Task: estimate the PBEsol result for Co8SiGe in P4/m.
Answer: atomic volume 11 Å³/atom

Q: What does BLYP give for Ti<sub>3</sub>Ga<sub>5</sub> in Pmmm?
A: The atomic volume is 17 Å³/atom.

Q: What does HSE06 give for Pb<sub>5</sub>C<sub>2</sub>Ge<sub>3</sub> in Cm?
A: The atomic volume is 26 Å³/atom.

Q: What does LDA give for Hg1 Rb2 Sn1 Te4 in I-42m?
A: The atomic volume is 33 Å³/atom.
As measured, it has a volume of 35.31 Å³/atom (100 K, diffraction).

Q: What does optB88-vdW give for YMgAl in Imma?
A: The atomic volume is 23 Å³/atom.

Task: estimate the PET-MAD-S 1.6 (machine-learned potential) result for Sc<sub>3</sub>As<sub>2</sub>S in Immm (P = 15 GPa).
Answer: atomic volume 17 Å³/atom

Q: What does LDA give for Sr<sub>2</sub>Ca<sub>2</sub>P<sub>2</sub>S in I4/mmm?
A: The atomic volume is 27 Å³/atom.

Task: estimate the PET-OMat-S (machine-learned potential) result for ordered Mg<sub>0.2</sub>Cd<sub>0.6</sub>Zn<sub>0.2</sub>Te in R3m.
Answer: atomic volume 35 Å³/atom

Task: estimate the EAM (force field) result for Co<sub>2</sub>CuAl<sub>2</sub> in Cm (remark: doubtful: it relaxed to a cell whose proportions differ from the given one's by over 8%).
Answer: atomic volume 13 Å³/atom

Task: estimate the HSE03 result for VRh in Pmma.
Answer: atomic volume 13 Å³/atom
As measured, VRh (P4/mmm) has a volume of 13.58 Å³/atom (diffraction).

Q: What does PBEsol give for Sr2Fe2OSe2F2 in I4/mmm (at 12 GPa)?
A: The atomic volume is 14 Å³/atom.

Q: What does MACE-MPA-0 (machine-learned potential) give for Pb4S3Se in P4/mmm?
A: The atomic volume is 28 Å³/atom.

Task: estimate the HSE06 result for EuLa<sub>2</sub>O<sub>4</sub>I in P4/mmm.
Answer: atomic volume 20 Å³/atom

Task: estimate the r2SCAN+D3(BJ) result for Zr<sub>2</sub>TaN<sub>3</sub> in Immm.
Answer: atomic volume 11 Å³/atom

Q: What does r²SCAN give for hexagonal chromium disilicide (under uniaxial strain of +3% in the [11-20] direction)?
A: The atomic volume is 12 Å³/atom.
In the lab, unstrained CrSi2 (P6422) shows a volume of 12.02 Å³/atom (diffraction).

Task: estimate the SCAN+rVV10 result for Sn2STe3 in Cm.
Answer: atomic volume 36 Å³/atom